PET-MAD-S 1.6+D3(BJ) (machine-learned potential) predicts that GaAl2P2Sb [I-4m2] (-1.2% uniaxial strain along [001]) has a strain energy E_s of 0.800 meV/atom and an axial stress under uniaxial loading (tensile positive) of -0.879 GPa. HSE06 predicts that Cd4SnS5 [I4/mmm] has a mean atomic volume of 21.1 Å³ per atom. When RbTaN2 (Pbca) is measured, the band gap is 2.5 eV (powder, diffuse reflectance). PBE0@PBE gives RbTaN2 [R-3m] a calculated minimum vertical band gap of 3.535 eV. HSE06 predicts that tetragonal La3ZnGa2 [#123] has a lowest optical-branch frequency at the BZ center (negative for an imaginary mode) of 60.14 1/cm. vdW-DF2 predicts that tetragonal Zr2PdH2 [#139] has a mean atomic volume of 13.9 Å³ per atom. M08-SO gives orthorhombic Zn5Se3Te2 [#44] a calculated energy band gap of 3.48 eV. MS-B86bl gives rhombohedral ScAl3 [#166] an electronic density of states near the Fermi level (within about 0.4 eV) of 0.336 states/eV per atom. r2SCAN+rVV10 gives monoclinic Ge3O4 [#14] (+0.75% uniaxial deformation along [001]) a strain energy E_s of 0.300 meV/atom and an axial stress under uniaxial loading (tensile positive) of 1.064 GPa. r2SCAN gives monoclinic Ti3CuAl2 [#6] an EPC constant λ of 0.543 and a mean free path of electrons at 300 K of 4.170 nm. PBEsol predicts that rhombohedral Ga3Al5As4P4 [#160] has a v_t (polycrystal) of 3.460 km/s and a θ_D from the mean sound velocity of 411.6 K. PBE0-1/3 predicts that tetragonal B2PAs [#122] has a calculated minimum vertical band gap of 3.200 eV. PET-OMat-S+D3(BJ) (machine-learned potential) gives trigonal RbK5P2 [#156] (biaxially strained by +1.5% in the (0001) plane, cell otherwise fixed) a lowest optical-branch frequency at the BZ center (negative for an imaginary mode) of 50.71 1/cm. MS1 predicts that monoclinic Ca2PbBr6 [#12] has a calculated minimum vertical band gap of 3.821 eV. PET-MAD-S 1.6 (machine-learned potential) gives orthorhombic In4GaP4Sb [#44] (remark: without LO-TO splitting) a top zone-centre optical mode of 337 1/cm. r2SCAN+D3(BJ)-ATM predicts that hexagonal Zr2WN [#194] has an electronic density of states near the Fermi level (within about 0.2 eV) of 0.696 states/eV per atom. r2SCAN+D3(BJ) gives baddeleyite-type NbNO [#14] ((010) in-plane biaxial strain of +1%) a strain energy E_s of 3.082 meV/atom and an average of the two in-plane principal stresses (tension taken as positive) of 4.601 GPa. optB88-vdW gives rhombohedral TaNb2Au6 [#166] (under an applied pressure of 8 GPa) an electronic density of states near the Fermi level (within about 0.2 eV) of 0.300 states/eV per atom. PET-OMat-S (machine-learned potential) predicts that cubic CuPd2Sn [#225] (with the lattice vectors of HfPd2Sn) (remark: without LO-TO splitting) has a top zone-centre optical mode of 117 1/cm. WC gives Hf4N2AsTe [P-6m2] an electronic density of states near the Fermi level (within about 0.2 eV) of 0.379 states/eV per atom. r2SCAN predicts that trigonal Ru2Ni [#164] ((0001) in-plane biaxial strain of +0.8%) has an electrical resistivity at 300 K of 17.3 μΩ-cm. r2SCAN gives rhombohedral CuScSi2O6 [#155] a mean atomic volume of 8.5 Å³ per atom. B3PW91 gives ScInY2N4 [C2/m] a calculated minimum vertical band gap of 2.799 eV. HISS gives tetragonal Ru6ZnSi [#123] an electronic density of states near the Fermi level (within about 0.2 eV) of 0.655 states/eV per atom. PBEsol gives D022 VPd3 [I4/mmm] (+4.5% shear strain between [100] and [001]) an electronic density of states near the Fermi level (within about 0.2 eV) of 0.834 states/eV per atom, a mean Fermi speed of 2.876 10⁵ m/s, a near-E_F spin polarization of 19.01 %, a largest single-site spin moment (m_max) of 0.310 μ_B, a strain energy E_s of 11.25 meV/atom and a shear stress τ of 5.685 GPa. PBEsol gives tetragonal CsLiHgS2 [#119] a c13 of 16.41 GPa, a c33 of 41.46 GPa, a c44 of 13.73 GPa, a Poisson's ratio (Voigt–Reuss–Hill average) of 0.255, a polycrystalline longitudinal sound velocity of 3.046 km/s and a v_t (polycrystal) of 1.747 km/s. HSE06 predicts that trigonal Pd3PtAg2S6 [#164] has a calculated minimum vertical band gap of 1.475 eV. HSE06 predicts that rhombohedral MgCd4Se2Te3 [#160] (under an applied pressure of 2 GPa) has a lowest optical-branch frequency at the BZ center (negative for an imaginary mode) of 21.30 1/cm. vdW-DF-cx gives BaZrRhAl [F-43m] a calculated energy band gap of 0.00 eV. r2SCAN predicts that tetragonal ScHfP2 [#123] has a mean atomic volume of 18.2 Å³ per atom. r2SCAN gives tetragonal Cd5OS4 [#119] an a-axis length of 4.094 Å, a cell length c of 27.63 Å, a density ρ of 5.067 g/cc and a mean nearest-neighbour distance of 2.448 Å. MACE-MPA-0 (machine-learned potential) gives tetragonal Sc4PdAg3 [#123] a c44 of 38.60 GPa, a Poisson's ratio (Voigt–Reuss–Hill average) of 0.319, a polycrystalline longitudinal sound velocity of 4.264 km/s, a v_t (polycrystal) of 2.201 km/s and a θ_D from the mean sound velocity of 270.9 K. PBEsol on HSE06 bands+SOC predicts that trigonal BeZn2S2Se [#156] has an orientation-averaged electron mobility at 300 K of 438.8 cm² V⁻¹ s⁻¹, an electron mobility in the ab plane at 300 K of 428.3 cm² V⁻¹ s⁻¹, a c-axis electron mobility μ_n (300 K) of 459.8 cm² V⁻¹ s⁻¹, a μ_h (300 K, directional average) of 69.14 cm² V⁻¹ s⁻¹, a mobility of holes parallel to the basal plane at T = 300 K of 100.3 cm² V⁻¹ s⁻¹ and a mobility of holes in the c direction at 300 K of 6.873 cm² V⁻¹ s⁻¹.